compound & space group & system & experiment & theory & result \\
\hline
Mg3Sb2 & P-3m1 & on the lattice of Mg3Bi2 & unstrained Mg3Sb2 (P-3m1): shear modulus = 15.7 GPa (resonant ultrasound spectroscopy), Young's modulus = 41 GPa (approximate value) & PBEsol+SOC & G$_H$ 10.19 GPa; VRH Young's modulus 27.64 GPa; elastic stiffness coefficient c$_{11}$ 56.91 GPa; elastic stiffness coefficient c$_{12}$ 28.82 GPa; elastic stiffness coefficient c$_{13}$ 14.46 GPa; elastic stiffness coefficient c$_{33}$ 60.65 GPa \\
orthorhombic ordered Ge$_{0.25}$Si$_{0.75}$C & Pmm2 & - & - & GFN1-xTB (tight binding) & mean atomic volume 12 Å³ per atom \\